LaCoSi2 (Cmcm)
functional: PET-OMat-S (machine-learned potential)
enthalpy of formation: -0.73 eV atom⁻¹

YSc2In2N5 (C2/m)
functional: LAK
remark: doubtful: it includes the strain energy of another functional's geometry
enthalpy of formation: -1.17 eV atom⁻¹

W2Mo2Se3Te5 (P3m1)
functional: rSCAN
remark: doubtful: it includes the strain energy of another functional's geometry
enthalpy of formation: -0.35 eV atom⁻¹

Zr8Fe3Pt (C222)
functional: OFR2
remark: doubtful: it includes the strain energy of another functional's geometry
enthalpy of formation: -0.27 eV atom⁻¹

RbCdSbCl6 (P312)
functional: PBEsol
enthalpy of formation: -1.25 eV atom⁻¹

Ga2Sn4BiAs (Aem2)
functional: HSE06
remark: doubtful: it includes the strain energy of another functional's geometry
enthalpy of formation: 0.01 eV atom⁻¹

Pt3Ni3Ge4 (Cm)
functional: MS1
remark: doubtful: it includes the strain energy of another functional's geometry
enthalpy of formation: -0.42 eV atom⁻¹

Lu2Co3NiSi4 (I212121)
functional: PET-OMat-S (machine-learned potential)
enthalpy of formation: -0.81 eV atom⁻¹

CuPt (Pmma)
functional: RPA@r²SCAN
remark: doubtful: it includes the strain energy of another functional's geometry
enthalpy of formation: -0.12 eV atom⁻¹

SnTe3 (Cmcm)
functional: rVV10
remark: doubtful: it relaxed to a cell whose proportions differ from the given one's by over 8%
enthalpy of formation: -0.09 eV atom⁻¹

Mg4Nb2O9 (P321), P321 configuration, 8% heteroatomic pairs
functional: PBEsol
enthalpy of formation: -2.70 eV atom⁻¹
experimental value: Mg4Nb2O9 (P-3c1): formation enthalpy -4424 kJ/mol (powder, DSC heat of reaction of MgO with Nb2O5)

Sn2CdO2I2 (C2/m)
functional: rVV10
enthalpy of formation: -1.18 eV atom⁻¹